First-principles data

When Lu5Si3 [P63/mcm] is calculated with BLYP, the volume per atom is 23 Å3/atom. When it is measured, the volume is 22.35 Å³/atom (diffraction).